First-principles data

- P-3m1 Ag2F(01-11) on I-4 ZnIn2Te4(100): r2SCAN+rVV10 (remark: this method failed a lab check: work of separation) separation work 0.555 J m-2
- MoB2(10-14) (R-3m) on top of MoN(10-11) (P6_3mc): r2SCAN+rVV10 separation work 3.81 J m-2, minimum interfacial distance 2.13 Å, contact potential difference V_CPD 1.16 eV
- Pm-3m ScPt(111) on P-3m1 Sm2O2S(0001): r2SCAN+rVV10 (remark: this method failed a lab check: work of separation) separation work 1.60 J m-2
- Ti6Ga2O (space group Fm-3m): r2SCAN G-modulus 60 GPa, Young modulus 159 GPa
- PtTeSe/Sb2Te2Se bilayer: r2SCAN+rVV10 with HSE06 band edges band offset CBM(PtTeSe) − CBM(Sb2Te2Se) 0.0680 eV
- Pm-3m TbZn(111) on P-3m1 SnS2(0001): r2SCAN+rVV10 minimum interfacial distance 2.34 Å, dipole-induced potential shift at the interface -2.80 eV
- TaN(10-11) (P-62m) on top of Cu3TaS4(110) (P-43m): r2SCAN+rVV10 (remark: this method failed a lab check: work of separation) separation work 1.42 J m-2
- TmMg(100) (Pm-3m) on top of SrCN2(01-12) (R-3m): r2SCAN+rVV10 minimum interfacial distance 2.31 Å, dipole-induced potential shift at the interface 1.77 eV
- RhSi on GaAs(110): r2SCAN with HSE06 band edges (remark: this method failed a lab check: a barrier's change between two contacts on one III–V crystal; this method failed a lab check: a barrier's change between two nitrides or other such compounds on Si or Ge) n-type SBH 0.582 eV, p-type SBH 0.643 eV
- SrS2(001) (I4/mcm)/Si(100) (Fd-3m) junction: r2SCAN+rVV10 with HSE06 band edges band offset VBM(SrS2) − VBM(Si) 0.190 eV, band offset CBM(SrS2) − CBM(Si) 1.45 eV
- Pm-3m PdCu3(110) on Pnma NiSi(111): r2SCAN+rVV10 separation work 3.74 J m-2, minimum interfacial distance 2.30 Å, contact potential difference V_CPD -0.0813 eV
- Ge/Si0.15625Ge0.84375 interface grown on Si0.28125Ge0.71875(001): HSE06 with spin–orbit coupling band offset CBM(Si0.15625Ge0.84375) − CBM(Ge) 0.0345 eV, band offset VBM(Ge) − VBM(Si0.15625Ge0.84375) 0.162 eV, calculated band gap E_g of Ge 0.702 eV, calculated band gap E_g of Si0.15625Ge0.84375 0.898 eV
- R32 Ni3S2(10-11) on P63/mmc BaAgP(10-10): r2SCAN+rVV10 minimum interfacial distance 2.27 Å, dipole-induced potential shift at the interface 0.810 eV
- MoTe2/InSe bilayer: HSE06 with r2SCAN's spin-orbit shift calculated band gap E_g of InSe 2.39 eV, calculated band gap E_g of MoTe2 1.37 eV
- Ge3N4(10-10) (P31c) on top of SrMg2As2(10-11) (P-3m1): r2SCAN+rVV10 separation work 1.74 J m-2, minimum interfacial distance 2.00 Å, dipole-induced potential shift at the interface 1.12 eV
- Mn3Au on top of SiO2: r2SCAN (remark: a learned potential made the glass) effective work function 4.45 eV, separated-electrode WF 4.62 eV, unrelaxed work of separation 0.349 J m-2
- CuAl2(110) (I4/mcm) on top of RuGa2(010) (Fddd): r2SCAN+rVV10 minimum interfacial distance 2.49 Å, dipole-induced potential shift at the interface -0.375 eV
- V2AlC(0001) (P6_3/mmc) on top of CuGaS2(103) (I-42d), coincidence cell 2: r2SCAN+rVV10 (remark: this method failed a lab check: work of separation) separation work 3.16 J m-2
- GaSb(110) (F-43m)/CuGaO2(01-12) (R-3m) junction: r2SCAN+rVV10 with HSE06 band edges band offset VBM(GaSb) − VBM(CuGaO2) 1.33 eV, band offset CBM(GaSb) − CBM(CuGaO2) -0.496 eV
- AlSb(110) (F-43m) on top of SrS2(001) (I4/mcm), coincidence cell 3: r2SCAN+rVV10 separation work 1.58 J m-2, minimum interfacial distance 2.20 Å, dipole-induced potential shift at the interface -1.36 eV
- CsPbCl3(100) (Pm-3m)/Ge(100) (Fd-3m) junction: r2SCAN+rVV10 with HSE06 band edges band offset VBM(CsPbCl3) − VBM(Ge) -2.26 eV, band offset CBM(CsPbCl3) − CBM(Ge) -1.38 eV
- ZnSe(110) (F-43m) on top of TlAsS2(001) (P2_1/c): r2SCAN+rVV10 separation work 0.267 J m-2, minimum interfacial distance 2.37 Å, dipole-induced potential shift at the interface 0.689 eV
- Rh2Ge/AlGaSb2(001): r2SCAN energy per unit interface area 0.0349 J m-2
- TaGe2 (space group P6_222, No. 180), compare: mixture: PBEsol volume calculated with the PBEsol functional 15.81 Å³ per atom, energy of formation ΔE_f (GGA-PBEsol) -0.322 eV per atom [experiment: volume = 15.79 Å³/atom (diffraction)]
- AlAs(110) (F-43m)/Ag2O3(110) (Fdd2) junction: r2SCAN+rVV10 with HSE06 band edges band offset VBM(AlAs) − VBM(Ag2O3) 0.782 eV, band offset CBM(AlAs) − CBM(Ag2O3) 1.06 eV
- W(111) contact to 1L-MoSe2: r2SCAN+rVV10 with HSE06 band edges (remark: this method failed a lab check: a barrier's change between two contacts, against spectra) n-type SBH 0.734 eV, p-type SBH 1.07 eV
- MnPt(101) (P4/mmm) on top of MgF2(101) (P4_2/mnm): r2SCAN+rVV10 (remark: this method failed a lab check: work of separation) separation work 1.00 J m-2
- I-43d Cu15Si4(100) on Pm-3m SrZrO3(100): r2SCAN+rVV10 (remark: this method failed a lab check: work of separation) separation work 1.54 J m-2
- SiC2N4(100) (Pn-3m)/BeS(100) (F-43m) junction, coincidence cell 2: r2SCAN+rVV10 with HSE06 band edges band offset VBM(SiC2N4) − VBM(BeS) -0.00169 eV, band offset CBM(SiC2N4) − CBM(BeS) 1.48 eV
- P-3m1 CaMg2Sb2(0001) on F-43m GaAs(111)B: r2SCAN+rVV10 with HSE06 band edges band offset VBM(CaMg2Sb2) − VBM(GaAs) -0.435 eV, band offset CBM(CaMg2Sb2) − CBM(GaAs) -0.567 eV
- PdS2/WTeS bilayer: r2SCAN+rVV10 with HSE06 band edges band offset CBM(PdS2) − CBM(WTeS) 0.379 eV
- Zr5Ge3(10-10) (P6_3/mcm) on MoSe2(0001) (P6_3/mmc): r2SCAN+rVV10 with HSE06 band edges (remark: this method failed a lab check: a barrier's change between two metals on one substrate) n-type SBH 0.484 eV, p-type SBH 0.918 eV